At the r2SCAN meta-GGA level, monoclinic LaZnF$_{5}$ (space group No. 15) shows an rms vibrational amplitude of lanthanum along a single axis at T = 298 K of 0.088 Å, an rms vibrational amplitude of zinc along a single axis at T = 298 K of 0.093 Å and an rms vibrational amplitude of fluorine along a single axis at T = 298 K of 0.164 Å.

At the r²SCAN+rVV10 level, monoclinic Cs$_{2}$UO$_{2}$Se$_{2}$ (space group No. 12) (remark: without LO-TO splitting) shows a top zone-centre optical mode of 814 cm-1.

According to r2SCAN meta-GGA, monoclinic Sr$_{2}$CaWO$_{6}$ (remark: without LO-TO splitting) has a top zone-centre optical mode of 817 cm-1. When Sr2CaWO6 (P21/c) is measured, the highest zone-centre phonon is 818 cm⁻¹ (powder, Raman).

At the r2SCAN meta-GGA level, tetragonal indium monoxide (space group No. 139) (at 300 K) shows a phonon frequency at which cumulative κ$_{lat}$ reaches 50% of the total of 51 cm-1 and a phonon frequency at which cumulative κ$_{lat}$ reaches 90% of the total of 153 cm-1.